crystal & symmetry & case & functional & result & observed \\
\hline
C$_{16}$H$_{11}$BrO & No. 14 & 1 GPa & PET-OMat-S+D3(BJ) (machine-learned potential) & cell volume per atom 10 Å³ per atom & C16H11BrO (P21/c) at ambient pressure: volume = 10.64 Å³/atom (153 K, diffraction) \\
Al$_2$LaLuO$_6$ & No. 123 & - & SCAN0 & calculated direct band gap 6.289 eV & - \\
SnC2N2Se2 & P-1 & on the lattice of SnC2N2S2 & DD-r²SCANH & calculated direct band gap 3.196 eV & - \\
Cd$_3$Hg$_2$SSe$_4$ & No. 160 & +2% axial strain in the [0001] direction & hybrid DFT (HSE06) & calculated direct band gap 0.535 eV & - \\